First-principles data

compound & space group & functional & remark & formation enthalpy [eV/atom] & experiment \\
\hline
tetragonal Ru$_4$Co$_3$NiAl$_8$ & I4/mmm, No. 139 & AM05 & doubtful: it includes the strain energy of another functional's geometry & -0.67 & - \\
Cu2Sn3 & R-3c & PET-OMat-S (machine-learned potential) & - & 0.04 & - \\
monoclinic ZrTe$_2$ & C2/m, No. 12 & vdW-DF3-opt1 & doubtful: it includes the strain energy of another functional's geometry & -0.87 & ZrTe2 (P-3m1): formation enthalpy -294.1 kJ/mol, or -1.016 eV/atom (powder, 298.15 K, fluorine combustion calorimetry) \\
orthorhombic YFeAl$_4$ & Pmma, No. 51 & mBEEF & doubtful: it includes the strain energy of another functional's geometry & -0.45 & - \\
tetragonal MgTaGe & P4/nmm, No. 129 & PET-OMat-S (machine-learned potential) & - & -0.23 & - \\
ScHfAg & Pnma & HSE06 & doubtful: it includes the strain energy of another functional's geometry & -0.08 & - \\
tetragonal KAu$_2$AsO$_4$ & I-42m, No. 121 & SCAN & doubtful: it includes the strain energy of another functional's geometry & -0.81 & - \\
triclinic Ag$_4$AlGa$_3$Se$_8$ & P1, No. 1 & r2SCAN+SOC & doubtful: it includes the strain energy of another functional's geometry & -0.58 & - \\
orthorhombic Ca$_4$AuAgN$_2$ & Amm2, No. 38 & HSE06 & doubtful: it includes the strain energy of another functional's geometry & -0.66 & - \\
hexagonal Pd$_3$Au$_3$Ag & P6$_3$/m, No. 176 & PET-OMat-S (machine-learned potential) & - & -0.08 & - \\
hexagonal ZrRhGa & P-62m, No. 189 & HSE06 & doubtful: it includes the strain energy of another functional's geometry & -1.02 & - \\
MgCd4Se2Te3 & Cm & MACE-MPA-0+D3(BJ) (machine-learned potential) & - & -0.54 & - \\
tetragonal GaNbO$_4$ & I4$_1$md, No. 109 & HSE06 & - & -2.37 & - \\
orthorhombic Ti$_5$Sb & Cmmm, No. 65 & OFR2 & doubtful: it includes the strain energy of another functional's geometry & -0.25 & - \\
tetragonal Sr$_4$Ca$_3$ & I4/mmm, No. 139 & PET-MAD-S 1.6 (machine-learned potential) & doubtful: it relaxed to a cell whose proportions differ from the given one's by over 8% & 0.02 & - \\
WInO4 & P21/c & HSE06 & doubtful: it includes the strain energy of another functional's geometry & -1.76 & - \\